trigonal CuZnSi2O6 (space group P3m1); GGA-PBEsol; density of states within about 0.2 eV of the Fermi level: 0.166 states/eV per atom; spin polarisation near the Fermi level: -91.31 %; largest spin moment on one atom: 0.620 μB
triclinic C28H30O2S2 (space group P-1); rVV10 (remark: without LO-TO splitting); highest zone-center phonon frequency: 3110 cm-1
NbCu7 (space group Fm-3m), -1.6% biaxial strain in the (001) plane; SevenNet-0 (machine-learned potential); energy relative to the unstrained cell: 1.652 meV/atom; mean in-plane stress, positive in tension: -1.340 GPa
3R-Lu2CCl2, +1% [1-100] uniaxial strain; r2SCAN+D3(BJ) (remark: doubtful); mean electron effective mass: 0.50 m_e
hexagonal vanadium ditelluride (space group P-6m2), magnetic ordering: ferromagnetic; vdW-DF2; largest spin moment on one atom: 1.103 μB
orthorhombic TaMo6 (space group Fmmm); HISS; theoretical band gap: 0.00 eV
monoclinic BaAuBiS3 (space group P21/m); HSE; theoretical band gap: 0.00 eV
hexagonal Zr3ReAl3Si2 (space group P-62m); M06-SX; density of states within about 0.2 eV of the Fermi level: 0.343 states/eV per atom
BaTaCoO6 (space group P312), spins up-up-down; optB86b-vdW; net magnetic moment: 0.07 μB/atom
monoclinic Ga3In3P2Sb4 (space group Cm), (001) plane strained biaxially by +1.5%; GGA-PBEsol; longest distance from P to its first shell of neighbours: 2.661 Å; strain normal to the (001) plane: -0.820 %
VCoSi (space group F-43m); DFT-LDA; theoretical smallest direct gap: 0.965 eV
hexagonal LiYbPb (space group P-6m2); GGA-PBEsol; volume: 24.1 Å³/atom; vs observed: volume = 25.42 Å³/atom (293 K, diffraction)